Calculated properties

r²SCAN gives Al8ZrBa in C2/m, monoclinic a lattice constant a of 11.88 Å, a lattice constant b of 4.582 Å, a lattice constant c of 8.118 Å, a density of 3.562 g/cm³, a mean distance to the nearest neighbour of 2.707 Å and a β of the conventional cell of 110.4 °.

PBEsol predicts that Pb3Ge2Te5 in R-3m has a lattice constant a of 4.383 Å, a lattice constant c of 54.44 Å, a density of 7.728 g/cm³ and a mean distance to the nearest neighbour of 3.072 Å.

When Sn2Pt (Fm-3m) is measured, a = 6.425 Å (fluorite type). PBEsol predicts that fluorite-type Sn2Pt has a lattice constant a of 6.457 Å, a density of 10.67 g/cm³ and a mean distance to the nearest neighbour of 2.796 Å.

In the lab, YN (Fm-3m) shows a = 4.88 Å (X-ray diffraction) and a density of 5.89 g/cm³ (X-ray density). PBE gives rock-salt yttrium nitride in Fm-3m, cubic a lattice constant a of 4.906 Å, a density of 5.790 g/cm³, a mean distance to the nearest neighbour of 2.453 Å and a shortest distance from Y to another atom of 2.453 Å.

PBE+U gives FeCuSr2F9 in P21, monoclinic a lattice constant a of 5.804 Å, a lattice constant b of 7.498 Å, a lattice constant c of 8.571 Å and a β of the conventional cell of 93.80 °.

PBE predicts that Cu3Mg3As4 in P-43m, cubic has a lattice constant a of 5.887 Å, a density of 4.584 g/cm³ and a mean distance to the nearest neighbour of 2.524 Å.

As measured, FePd (L1_0, P4/mmm) has a = 2.73, c = 3.73 Å (small primitive tetragonal cell). PBEsol gives L10 FePd in P4/mmm (no spin) a lattice constant a of 2.603 Å, a lattice constant c of 3.627 Å, a density of 10.96 g/cm³ and a mean distance to the nearest neighbour of 2.584 Å.

In the lab, CaCd2P2 (CaAl2Si2 type, P-3m1) at ambient pressure shows a density of 4.87 g/cm³ (X-ray density, X-ray diffraction). In the lab, CaCd2P2 (P-3m1) at ambient pressure shows a = 4.277, c = 7.031 Å (diffraction). PBEsol gives CaCd2P2 in P-3m1 (at 6 GPa) a lattice constant a of 4.161 Å, a lattice constant c of 6.689 Å, a density of 5.412 g/cm³ and a mean distance to the nearest neighbour of 2.614 Å.

PBEsol predicts that ordered NiGe0.5Si0.5 in P21, monoclinic (+1% biaxial strain in the (001) plane) has a lattice constant a of 4.632 Å, a lattice constant b of 4.570 Å, a lattice constant c of 4.535 Å, a density of 7.547 g/cm³, a mean distance to the nearest neighbour of 2.371 Å and a shortest distance from Si to its first shell of neighbours of 2.341 Å.

PBEsol predicts that Pb2BiVO6 in P4/mmm (remark: not the ground state) has a lattice constant a of 4.159 Å, a lattice constant c of 8.118 Å, a density of 9.108 g/cm³ and a mean distance to the nearest neighbour of 2.118 Å.

In experiments on unstrained PtSn (niggliite, P63/mmc), a = 4.111, c = 5.446 Å. In experiments on unstrained PtSn (niggliite, nickeline group, P63/mmc), the density is 13.18 g/cm³. PBEsol predicts that NiAs-type PtSn in P63/mmc (-1% uniaxial strain along [1-100]) has a lattice constant a of 4.102 Å, a lattice constant c of 5.445 Å, a density of 13.03 g/cm³, a mean distance to the nearest neighbour of 2.731 Å, a shortest distance from Sn to its first shell of neighbours of 2.739 Å and a longest distance from Sn to its first shell of neighbours of 2.741 Å.

In experiments on unstrained GaN (P63mc), a = 3.18, c = 5.17 Å. In experiments on unstrained GaN (wurtzite, P63mc), the density is 6.1 g/cm³ (300 K). PBE predicts that gallium nitride (+3% biaxial strain in the (11-20) plane) has a lattice constant a of 3.278 Å, a lattice constant c of 5.399 Å, a density of 5.666 g/cm³, a mean distance to the nearest neighbour of 1.984 Å, a shortest distance from Ga to its first shell of neighbours of 1.984 Å and a longest distance from Ga to its first shell of neighbours of 2.020 Å.

PBEsol gives Ta2TiVC4 in Pmmm (+0.8% biaxial strain in the (010) plane) a lattice constant a of 3.100 Å, a lattice constant b of 4.332 Å, a lattice constant c of 6.203 Å, a density of 10.14 g/cm³, a mean distance to the nearest neighbour of 2.166 Å and a shortest distance from C to its first shell of neighbours of 2.166 Å.

PBE gives Tm4CrSi in P4/mcc a lattice constant a of 7.127 Å and a lattice constant c of 5.778 Å.

PBE gives ordered Cd0.25Zn0.75O in Amm2, orthorhombic (-0.5% biaxial strain in the (001) plane) a lattice constant a of 3.330 Å, a lattice constant b of 6.714 Å, a lattice constant c of 9.627 Å, a density of 5.749 g/cm³, a mean distance to the nearest neighbour of 2.025 Å and a shortest distance from Zn to its first shell of neighbours of 1.972 Å.

PBE gives ordered PbSe0.125Te0.875 in C2/m, monoclinic (+0.8% uniaxial strain along [010]) a lattice constant a of 30.16 Å, a lattice constant b of 4.650 Å, a lattice constant c of 7.978 Å, a density of 7.837 g/cm³, a mean distance to the nearest neighbour of 3.236 Å and a shortest distance from Pb to its first shell of neighbours of 3.155 Å.

PBEsol gives ScAl3N4 in P-43m a lattice constant a of 4.500 Å, a density of 3.316 g/cm³ and a mean distance to the nearest neighbour of 1.934 Å.

PBE gives Al3PN2 in Cmc21 (-4.5% uniaxial strain along [001]) a lattice constant a of 10.33 Å, a lattice constant b of 5.851 Å, a lattice constant c of 5.131 Å, a density of 2.998 g/cm³, a mean distance to the nearest neighbour of 1.979 Å and a shortest distance from N to its first shell of neighbours of 1.893 Å.

rev-vdW-DF2 predicts that nickel gallium sulfide in C2/m, monoclinic (+0.5% uniaxial strain along [010]) has a lattice constant a of 6.263 Å, a lattice constant b of 3.631 Å, a lattice constant c of 12.00 Å, a density of 3.971 g/cm³, a mean distance to the nearest neighbour of 2.285 Å and a shortest distance from S to its first shell of neighbours of 2.235 Å.

PBEsol predicts that titanium orthosilicate in Cmmm, orthorhombic (+3% uniaxial strain along [001]) has a lattice constant a of 6.159 Å, a lattice constant b of 6.261 Å, a lattice constant c of 2.869 Å, a density of 4.201 g/cm³, a mean distance to the nearest neighbour of 1.829 Å and a shortest distance from O to its first shell of neighbours of 1.787 Å.

When GaSe (P-6m2) is measured, a = 3.755 Å (ε). When GaSe (hexagonal) is measured, the density is 5.03 g/cm³ (300 K). PBE+D3(BJ) predicts that epsilon-gallium selenide has a lattice constant a of 3.773 Å, a lattice constant c of 15.84 Å, a density of 5.056 g/cm³ and a mean distance to the nearest neighbour of 2.460 Å.

r2SCAN+rVV10 gives Sn3ZnO4 in P4mm, tetragonal a lattice constant a of 3.815 Å, a lattice constant c of 9.366 Å, a density of 5.913 g/cm³, a mean distance to the nearest neighbour of 2.127 Å, a shortest distance from Sn to its first shell of neighbours of 2.197 Å and a longest distance from Sn to its first shell of neighbours of 2.243 Å.

PBE+U gives FeBa2F6 in Cmce, orthorhombic a lattice constant a of 16.32 Å, a lattice constant b of 5.935 Å and a lattice constant c of 5.935 Å.

PBEsol predicts that ScInGa2O6 in R3 (R3 order with 100% unlike pairs) has a lattice constant a of 5.221 Å, a lattice constant c of 13.79 Å, a density of 6.049 g/cm³ and a mean distance to the nearest neighbour of 1.970 Å.